At the DFT-r2SCAN level, Y₄GeS₃ [R-3m] shows a volume of 22.4 Å³ per atom.
At the DFT-r2SCAN level, Zr₂₁S₈ [I4/m] shows a volume of 19.8 Å³ per atom.
At the vdW-DF-cx level, SnGeSe2 [Pmc21] shows a volume of 24.3 Å³ per atom.
At the rev-vdW-DF2 level, Nb₃Te₂ [I4/mmm] shows a volume of 22.4 Å³ per atom.
At the DFT-r2SCAN level, BaPd2In3 [Cmcm] shows a volume of 24.2 Å³ per atom.
According to r2SCAN+rVV10, Cd₂ZnSe₃ [Cc] has a volume of 26.2 Å³ per atom.
According to DFT-r2SCAN, LaMg₃Ir [P2₁/m] has a volume of 23.4 Å³ per atom.
According to DFT-r2SCAN, Mn2Co4GaGe [P4/mmm] has a volume of 11.4 Å³ per atom.
According to DFT-r2SCAN, CaMg₃Zn [P2₁/m] has a volume of 24.3 Å³ per atom.
At the DFT-r2SCAN level, Sc₄HgS₂ [Cmcm] shows a volume of 20.2 Å³ per atom.
At the DFT-HSE06 level, CuGeSiP₃ [Cm] shows a volume of 18.6 Å³ per atom.
At the DFT-r2SCAN level, CrFeSi₂ [P2₁] shows a volume of 11.6 Å³ per atom.
In the lab, CaMg3(CO3)4 (R32) shows a volume of 10.20 Å³/atom (diffraction). According to DFT-r2SCAN, CaMg₃(CO₃)₄ [R-3] has a volume of 10.0 Å³ per atom.
According to DFT-r2SCAN, NaPTeO5 [P-1] has a volume of 13.3 Å³ per atom.
When Er2Si2O7 (P21/c) is measured, the volume is 12.69 Å³/atom (diffraction). At the r2SCAN+rVV10 level, Er2Si2O7 [P21/c] shows a volume of 12.5 Å³ per atom.
When NaC6O3N3H15Br (P31c) is measured, the volume is 8.61 Å³/atom (153 K, diffraction). According to HSE06+D3, NaC₆O₃N₃H₁₅Br [P31c] has a volume of 8.4 Å³ per atom.
According to optB86b-vdW, InSbSe4 [P2/m] has a volume of 24.9 Å³ per atom.
At the DFT-HSE06 level, Sc₃MoO₆ [R-3] shows a volume of 11.9 Å³ per atom.
According to r2SCAN+rVV10, AgNbS2 [P63mc] has a volume of 18.1 Å³ per atom.
According to DFT-r2SCAN, Cu2MgGeSe4 [Pmn21] has a volume of 22.6 Å³ per atom.
At the r2SCAN+rVV10 level, Mg2ZnSeS2 [Cmc21] shows a volume of 22.5 Å³ per atom.
According to DFT-r2SCAN, Mn₃Se₂S₄ [P3m1] has a volume of 20.4 Å³ per atom.
According to DFT-r2SCAN, Pt2Sc2O7 [Fd-3m] has a volume of 10.9 Å³ per atom.
Experiment gives PtTe2 (P-3m1) a volume of 24.43 Å³/atom (diffraction). At the vdW-DF3-opt2 level, PtTe2 [P-3m1] shows a volume of 25.0 Å³ per atom.